Calculated properties

TiPdHg2 (P4/mmm) by TPSS (remark: not the ground state) => mean density of states in a window of roughly ±0.2 eV centred on E_F 0.961 states/eV per atom, spin polarization around the Fermi energy 31.09 %, maximum site-projected spin moment 1.142 μ_B
tetragonal MgCo₄Ga₃ (P4/mmm) by rVV10 => bulk modulus 152 GPa
rhombohedral ordered Sn₁.₅Ge₁.₅C (R3m) by PET-MAD-S 1.6 (machine-learned potential) => V/N 19 Å³/atom
orthorhombic EuPtAs₂ (Cmcm) by PET-OMat-S (machine-learned potential) (remark: without LO-TO splitting) => maximum zone-center phonon frequency (no LO-TO splitting) 213 cm⁻¹
monoclinic RbAlP (C2/m) by DD-r2SCANH => calculated smallest valence-to-conduction band gap at the same k-point 1.899 eV
cubic IrSn₂ (Fm3̄m) by OFR2 => V/N 21 Å³/atom [lab value: volume 21.22 Å³/atom (diffraction)]
HgCr2O4 (I41/amd), -3% biaxial strain in the (100) plane by HLE17 => net magnetization 0.0 μB/atom
K2SnSeTe (P21/m), +2.25% uniaxial strain along [010] by HSE06 => V/N 40 Å³/atom
tetragonal MnFePd₂Ni₄ (P4/mmm), under biaxial strain of +1% in the (001) plane by PBEsol => strain along the (001) plane normal -1.152 %
monoclinic VRe (P2₁/m), shear strain of +1.5% between the [010] and [100] directions by r2SCAN => avg. NN distance r_NN 2.562 Å, distance from rhenium to the closest atom in its first coordination shell 2.562 Å, d_max from Re to its first coordination shell 3.072 Å
rhombohedral ZnIn₄As₄S (R3m) by PET-OMAD-S (machine-learned potential) => V/N 27 Å³/atom
tetragonal Li₂UF₈ (I4/mmm) by PBEsol => m_h* (harmonic average over directions) 2.925 mₑ
TlSe-type In₀.₅Ga₀.₅Se, under biaxial strain of +1.2% in the (001) plane by PET-OMat-S (machine-learned potential) => total energy per atom referenced to zero strain 1.058 meV per atom, average in-plane stress (σ_xx + σ_yy)/2 (tensile > 0) 0.513 GPa
rhombohedral Sr₂RuRhO₆ (R3̄) by CHGNet 0.3.0 (machine-learned potential) (remark: without LO-TO splitting) => maximum zone-center phonon frequency (no LO-TO splitting) 618 cm⁻¹
monoclinic Mo₂Cr₃C₂ (C2/m), [100] axis strained uniaxially by +1.2% by SevenNet-l3i5 (machine-learned potential) => total energy per atom referenced to zero strain 1.183 meV per atom, σ (uniaxial, tension positive) 2.924 GPa
rhombohedral Na₄CdAs₂ (R3̄m), under biaxial strain of +1.2% in the (0001) plane by HSE06 => V/N 29 Å³/atom
cubic AlN (Fm3̄m) by r2SCAN => CBM effective mass 0.40 mₑ
rhombohedral Nb₂W₅ (R3̄m), under biaxial strain of +2% in the (112̄0) plane by r2SCAN => mean density of states in a window of roughly ±0.2 eV centred on E_F 0.394 states/eV per atom, total energy per atom referenced to zero strain 16.76 meV per atom, average in-plane stress (σ_xx + σ_yy)/2 (tensile > 0) 7.951 GPa
monoclinic Re₃WTe₂S₂Se₄ (Pm) by revTPSS (remark: doubtful: it includes the strain energy of another functional's geometry) => enthalpy of formation -0.2 eV atom⁻¹
Ag4Fe2Sn2Se7S (Pm), at 2 GPa by r2SCAN => maximum site-projected spin moment 3.350 μ_B
tetragonal Al₂B₃N₅ (I4̄m2) by MACE-MPA-0 (machine-learned potential) => V/N 8 Å³/atom
trigonal Hf₉Ta₂NbO₃ (P3̄m1), [0001] axis strained uniaxially by -2.25% by PET-OMat-S (machine-learned potential) => total energy per atom referenced to zero strain 6.511 meV per atom, σ (uniaxial, tension positive) -5.260 GPa
tetragonal Mn₅Mo₂ (I4/mmm) by HSE03 => net magnetization 3.0 μB/atom
monoclinic ordered Mg₀.₅Cd₀.₅Cl (C2/m) by HSE06 (remark: doubtful) => CBM effective mass 0.16 mₑ